First-principles data

1. LaCu2InO4 (space group No. 164), (0001) in-plane biaxial strain of -1.5%: OFR2 calculated min. direct gap 0.778 eV
2. antimonselite (Sb2Se3), (100) in-plane biaxial strain of -2%: HSE06+D3 calculated min. direct gap 1.378 eV, E(ε) − E(0) 5.010 meV per atom, ⟨σ∥⟩ (tension positive) -1.437 GPa; vs expt.: unstrained Sb2Se3 (orthorhombic, Pnma): smallest direct gap = 1.17 eV (298 K)
3. KRbIn2As2O (space group No. 8), +1.5% [010]/[100] shear strain: r2SCANh calculated min. direct gap 1.703 eV, E(ε) − E(0) 0.389 meV per atom, τ 0.310 GPa
4. AgAuCdSiS4 (space group No. 82): HSE06 calculated min. direct gap 1.729 eV, hole effective mass mh* harmonically averaged over directions 0.862 m₀
5. Li3HF2 (space group No. 71): r2SCAN calculated min. direct gap 6.707 eV
6. MgZnO2 (space group No. 164), P = 20 GPa: PBE0 calculated min. direct gap 5.033 eV; vs expt.: MgZnO2 (alloy, P63mc): band gap = 4.5 eV (film)
7. ZrP2O6F2 (space group No. 164): HSE06+D3 calculated min. direct gap 6.095 eV
8. BaVSbO6 (space group No. 149): GW (G₀W₀@r2SCAN) calculated min. direct gap 3.372 eV
9. CuInSiS4 (space group No. 82): HSE06 calculated min. direct gap 2.832 eV
10. Cs2K2OAt2 (space group No. 139), at the lattice parameters of Cs2Rb2OAt2: SG4 calculated min. direct gap 1.137 eV
11. MgSnN2 (space group No. 122): TASK calculated min. direct gap 2.165 eV; vs expt.: MgSnN2 (alloy, Fm-3m): band gap = 2.3 eV
12. scheelite-type ScVO4 (space group I41/a), -2% biaxial strain in the (110) plane: DD-RSH-CAM calculated min. direct gap 4.750 eV; vs expt.: unstrained ScVO4 (I41/amd): optical gap = 3.49 eV (77 K, lowest band of the luminescence excitation spectrum)
13. In2Ga2STe3 (space group No. 156), (0001) in-plane biaxial strain of +3%: HSE06+D3(BJ) calculated min. direct gap 0.529 eV, E(ε) − E(0) 13.49 meV per atom, ⟨σ∥⟩ (tension positive) 2.478 GPa
14. ZnAl2O4 spinel, (001) in-plane biaxial strain of -1%: PBEsol calculated min. direct gap 4.028 eV
15. SbAsP6 (space group No. 146): r2SCAN-L calculated min. direct gap 1.192 eV
16. YAgSe2 (space group No. 12): HSE12 calculated min. direct gap 2.963 eV
17. CS2 (space group R-3c): r2SCAN+D3(BJ) calculated min. direct gap 3.249 eV
18. Hf2N2S (space group Immm): HSE06 calculated min. direct gap 3.235 eV
19. Pb3CdSSe3 (space group No. 44), (001) in-plane biaxial strain of -0.5%: LDA calculated min. direct gap 1.001 eV
20. AlBN2 (space group No. 6), (100) in-plane biaxial strain of +0.75%: HSE06 calculated min. direct gap 4.504 eV
21. MgCd2ZnS4 (space group No. 25): HSE06 calculated min. direct gap 2.830 eV
22. MgScNO (space group No. 123), P = 7.5 GPa: r2SCAN calculated min. direct gap 1.217 eV
23. TlInSeCl6 (space group No. 82), -1.6% strain applied along the [001] axis: LDA calculated min. direct gap 1.876 eV
24. HgBe4S5 (space group No. 119), -2% strain applied along the [110] axis: PBE0 calculated min. direct gap 3.792 eV
25. Cu2CdGeS4 (space group I-42m): vdW-DF3-opt1 calculated min. direct gap 0.282 eV; vs expt.: Cu2CdGeS4 (orthorhombic, Pmn21): band gap = 2.05 eV
26. baddeleyite (ZrO2), -3.6% axial strain along [010] at fixed cross-section: PBEsol0 calculated min. direct gap 6.430 eV; vs expt.: unstrained ZrO2 (monoclinic, P21/c): smallest direct gap = 5.3 eV (electron energy loss spectroscopy)
27. beta-Ga2O3, (001) in-plane biaxial strain of -2%: HSE06 calculated min. direct gap 4.463 eV; vs expt.: unstrained Ga2O3 (β, C2/m): smallest direct gap = 4.9 eV (ARPES)
28. Y2O2Te (space group No. 139), -0.8% strain applied along the [100] axis: LDA calculated min. direct gap 2.165 eV
29. ScInAl2N4 (space group No. 12), (100) in-plane biaxial strain of +1.6%, no out-of-plane cell relaxation: GW (G₀W₀@r2SCAN) calculated min. direct gap 3.509 eV
30. SiC (space group No. 156), (11-20) in-plane biaxial strain of -1.5%: GW (G₀W₀@HSE06) calculated min. direct gap 4.253 eV; vs expt.: unstrained SiC (cubic, F-43m): smallest direct gap = 6.0 eV (300 K)
31. Cd3Se2Te (space group Imm2): PBEsol calculated min. direct gap 0.387 eV
32. PbCl4 (space group No. 15), P = 1.5 GPa: HSE06+D3(BJ) calculated min. direct gap 2.955 eV